Calculated properties

Task: estimate the RPA@r2SCAN result for trigonal AlSbSiS [P3m1, #156].
Answer: energy of formation -0.5 eV/atom

Q: What does GGA-PBEsol give for rhombohedral cadmium cyanamide [R-3m, #166] (under uniaxial strain of +0.75% in the [1-100] direction)?
A: The volume is 13 Å³/atom.
Experiment gives unstrained CdCN2 (R-3m) a volume of 13.10 Å³/atom (diffraction).

Task: estimate the PBEsol+D3(BJ) result for orthorhombic CsRbInBr5 [Pmmm, #47].
Answer: highest zone-centre vibration of the computed cell 200.7 cm⁻¹

Q: What does EAM (force field) give for hcp aluminum [P63/mmc, #194] (sheared by +2.4% between the [1-100] and [0001] axes)?
A: The energy relative to the unstrained cell is 0.743 meV/atom and the shear stress is 0.584 GPa.

Task: estimate the HISS result for monoclinic LaGaSe2 [Pm, #6].
Answer: theoretical band gap 1.0 eV

Q: What does HISS give for orthorhombic Nb3C [Immm, #71]?
A: The theoretical band gap is 0.0 eV.

Q: What does GGA-PBEsol give for Ba3CaAu [Pm-3m]?
A: The phonon-limited resistivity at 300 K is 41 μΩ cm.

Q: What does WC give for PbGeSi2O8 [Immm]?
A: The volume is 10 Å³/atom.

Q: What does rVV10 give for monoclinic Ag2Pb2S3 [C2/m, #12]?
A: The theoretical band gap is 0.4 eV.

Q: What does PET-OMAD-S (machine-learned potential) give for tetragonal Sr2MgAg [P4mm, #99]?
A: The volume is 32 Å³/atom.

Task: estimate the SevenNet-l3i5 (machine-learned potential) result for orthorhombic TaNb2MoCo2 [Fmm2, #42].
Answer: energy of formation -0.2 eV/atom

Task: estimate the DFT-LDA result for tetragonal VCr2 [I4/mmm, #139].
Answer: energy of formation -0.1 eV/atom

Q: What does DFT-LDA give for tetragonal Ba2NbSnO6 [P4/mmm, #123]?
A: The energy of formation is -2.9 eV/atom.

Q: What does r²SCAN give for tetragonal ordered Rb0.75K0.25NaS [I4mm, #107]?
A: The density is 2.611 g/cm³, the mean distance to the nearest neighbour is 2.973 Å, the lattice constant a is 6.605 Å, the lattice constant c is 15.03 Å, the mean distance from K to its 9 nearest neighbours is 3.464 Å and the mean distance from Rb to its 9 nearest neighbours is 3.484 Å.

Q: What does HSE give for trigonal Y3AsTe2 [P-3m1, #164] (+1.5% equibiaxial strain in (0001))?
A: The lowest optical phonon at the zone centre (negative if imaginary) is 82.21 cm⁻¹.

Q: What does GFN1-xTB (tight binding) give for GeSi7C2 [R3m] (at 4 GPa)?
A: The theoretical band gap is 0.0 eV.

Q: What does PET-OMAD-S (machine-learned potential) give for Pb2Hg4Se3S3 [P1]?
A: The volume is 29 Å³/atom.

Q: What does HISS give for rhombohedral ordered In0.2Ga0.8Sb [R3m, #160]?
A: The theoretical smallest direct gap is 0.689 eV.

Task: estimate the r²SCAN result for rhombohedral Ni2PtAg3Bi6 [R-3, #148] (+0.5% equibiaxial strain in (0001)).
Answer: volume 23 Å³/atom

Task: estimate the OFR2 result for HfTa3C4 [Pm-3m].
Answer: energy of formation -0.8 eV/atom

Q: What does revTPSS give for rhombohedral Hf2V3Pt [R-3m, #166]?
A: The theoretical band gap is 0.0 eV.

Task: estimate the HSE result for monoclinic Hf2ZrTi6CN2 [Cm, #8].
Answer: energy of formation -0.9 eV/atom

Q: What does rVV10 give for Ti2MoS5Se [P3m1]?
A: The theoretical band gap is 0.0 eV.

Q: What does SevenNet-0+D3(BJ) (machine-learned potential) give for Be3MgS3Se [P3m1] (remark: without LO-TO splitting)?
A: The top optical phonon is 636 cm-1.